* Tl2Hg3S4 (C2/c): B3LYP (remark: it relaxed far from the starting structure) calculated least direct gap 3.11 eV
* pyrite-type PtSb2 (Pa-3): DFT-HSE06 volume 22.5 Å³ per atom [experimental value: volume = 22.28 Å³/atom (diffraction)]